Calculated properties

CaFeOSe in P21; BLYP+U; largest local spin magnetic moment μ_spin: 3.639 μB; vs experiment: CaFeOSe (Cmc21): ordered moment 3.52 μB (for Fe, 5 K, powder neutron diffraction)
CaFeOS in P2_1, no. 4, (100) in-plane biaxial strain of -1.2%; HISS; largest local spin magnetic moment μ_spin: 3.354 μB; energy difference ΔE with respect to the unstrained lattice: 2.390 meV atom⁻¹; direction-averaged in-plane stress σip (positive for tension): -1.792 GPa
Ni2SnO4 in Fd-3m, on the lattice of Ni2GeO4; r2SCAN+rVV10; largest local spin magnetic moment μ_spin: 1.641 μB
CuSiO3 (copper metasilicate) in Pmma, no. 51, (001) in-plane biaxial strain of -1%; vdW-DF-C09 (remark: not the ground state); largest local spin magnetic moment μ_spin: 0.611 μB
MoVTe4 in P-6m2, no. 187; PBEsol; largest local spin magnetic moment μ_spin: 1.243 μB
Ba2Er2O5 in C2/m, +2.25% biaxial strain in the (010) plane; mBEEF; largest local spin magnetic moment μ_spin: 2.777 μB
monoclinic nickel tungstate, biaxially strained by +1.5% in the (010) plane, cell otherwise fixed; HSE06 (remark: not the ground state); largest local spin magnetic moment μ_spin: 1.770 μB; energy difference ΔE with respect to the unstrained lattice: 5.823 meV atom⁻¹; direction-averaged in-plane stress σip (positive for tension): 5.619 GPa; vs experiment: NiWO4 (P2/c): ordered moment 2.25 μB (for Ni, by neutron diffraction, on a single crystal)
Ce2O2Se in P-3m1; LDA+U; largest local spin magnetic moment μ_spin: 0.906 μB
VPtSi in Pnma, no. 62; HSE06 (remark: not the ground state); largest local spin magnetic moment μ_spin: 1.330 μB
CoPtF6 in R-3, no. 148; HSE06; largest local spin magnetic moment μ_spin: 2.741 μB
CsLiMnTe2 in I-4m2, no. 119, (001) in-plane biaxial strain of +0.8%; r2SCAN (remark: not the ground state); largest local spin magnetic moment μ_spin: 4.561 μB; energy difference ΔE with respect to the unstrained lattice: 0.554 meV atom⁻¹; direction-averaged in-plane stress σip (positive for tension): 0.332 GPa
CoBi2O6 in P-31m, no. 162, +0.8% uniaxial deformation along [0001]; PBEsol; largest local spin magnetic moment μ_spin: 2.138 μB; energy difference ΔE with respect to the unstrained lattice: 0.028 meV atom⁻¹
half-Heusler ErPdBi; HSE03; largest local spin magnetic moment μ_spin: 3.023 μB
Ca2FeO3 in P-3m1; optB88-vdW; largest local spin magnetic moment μ_spin: 3.553 μB
CrCdInF6 in P312, no. 149; r2SCAN+rVV10; largest local spin magnetic moment μ_spin: 2.557 μB
MoSbF6 in R-3, no. 148; TM; largest local spin magnetic moment μ_spin: 2.539 μB
CrAlS3 in Cmc2_1, no. 36; PBEsol+SOC; largest local spin magnetic moment μ_spin: 2.881 μB; magnitude of the largest atomic orbital magnetic moment: 0.020 μB
NiAgC4N4 in Cmcm, no. 63; PBEsol+SOC; largest local spin magnetic moment μ_spin: 0.499 μB; magnitude of the largest atomic orbital magnetic moment: 0.034 μB
VTiTaO6 in P4_2nm, no. 102; PBEsol; largest local spin magnetic moment μ_spin: 1.368 μB
WHfMoO6 in P312, no. 149; HISS; largest local spin magnetic moment μ_spin: 1.895 μB
GdVO4 (gadolinium vanadate) in P4/nbm, no. 125, -2% uniaxial deformation along [110]; MGGAC; largest local spin magnetic moment μ_spin: 6.788 μB
α-oxygen (O), at 6 gigapascals; r2SCAN; largest local spin magnetic moment μ_spin: 0.830 μB
NiCrF6 in R-3, no. 148, lattice fixed to that of NiMoF6; PBEsol; largest local spin magnetic moment μ_spin: 1.758 μB
InGaAlVAs4 in Pm; r2SCAN+rVV10; largest local spin magnetic moment μ_spin: 1.967 μB
MoF5 in C2/c; r2SCAN; largest local spin magnetic moment μ_spin: 0.577 μB
CoMnO3 in R3, no. 146; SOGGA; largest local spin magnetic moment μ_spin: 2.199 μB
CePdGa6 in P4/mmm; PBEsol+U+SOC; largest local spin magnetic moment μ_spin: 0.242 μB; magnitude of the largest atomic orbital magnetic moment: 0.261 μB
nickel orthosilicate spinel, (110) in-plane biaxial strain of +1.6%; r2SCAN+rVV10; largest local spin magnetic moment μ_spin: 1.685 μB; energy difference ΔE with respect to the unstrained lattice: 5.729 meV atom⁻¹; direction-averaged in-plane stress σip (positive for tension): 6.142 GPa; vs experiment: unstrained Ni2SiO4 (Pnma): ordered moment 2.03 μB (for Ni, 2 K, neutron powder diffraction)
Cu2CoSiSe4 in Fmm2, no. 42; HSE06; largest local spin magnetic moment μ_spin: 2.464 μB
MgVO3 in Cmcm, no. 63, -1% uniaxial deformation along [001]; HISS; largest local spin magnetic moment μ_spin: 0.782 μB; energy difference ΔE with respect to the unstrained lattice: 0.989 meV atom⁻¹; uniaxial normal stress (compression negative): -2.316 GPa
CdNiC2O6 in R-3, no. 148; PBEsol+SOC; largest local spin magnetic moment μ_spin: 1.581 μB; magnitude of the largest atomic orbital magnetic moment: 0.143 μB
GdCuOSe in P4/nmm, +2.25% uniaxial strain along [100], other dimensions held; HSE06; largest local spin magnetic moment μ_spin: 6.933 μB; energy difference ΔE with respect to the unstrained lattice: 4.607 meV atom⁻¹; uniaxial normal stress (compression negative): 3.805 GPa